r2SCAN+rVV10 gives LiNdS2 in I41/amd a shear elastic modulus of 33 GPa and a Young's modulus (Y) of 83 GPa.
r2SCAN+rVV10 predicts that orthorhombic Sc$_2$SbSe in Pmmn has a shear elastic modulus of 49 GPa and a Young's modulus (Y) of 123 GPa.
When Cu2SiS3 (Cmc21) is measured, the density is 3.81 g/cm³ (high-temperature form). When Cu2SiS3 (Cc) is measured, the band gap is 2.56 eV (powder). HSE predicts that orthorhombic Cu$_2$SiS$_3$ in Cmc2$_1$ has a calculated smallest direct band-gap energy E$_g$,dir of 2.73 eV, a crystallographic density D$_x$ of 3.89 g/cm3 and an energy relative to the most stable decomposition products of -28 meV/atom.
HSE06+D3 gives rhombohedral InSiSe$_3$ in R$\bar{3}$ a formation energy from the elements of -0.60 eV atom⁻¹.
r²SCAN gives L21 Fe$_2$TiAl a volume per atom of 12.1 Å³ per atom.
r2SCAN+rVV10 predicts that the (010) monoclinic Mg$_2$CdTe$_3$ surface in Cc has a semilocal EA of 3.41 eV and a VBM depth below vacuum (semi-local functional) of 5.96 eV.
r2SCAN+U gives monoclinic CuMg$_2$V$_2$O$_8$ in P2$_1$/c a shear elastic modulus of 61 GPa and a Young's modulus (Y) of 156 GPa.
the study of a defect (r2SCAN, against HSE06's band edges) gives V$_{\mathrm{O}}$ in orthorhombic calcium hafnium oxide in Pnma a formation energy of the defect with the Fermi level at mid-gap, under growth conditions that favour it of -0.60 eV.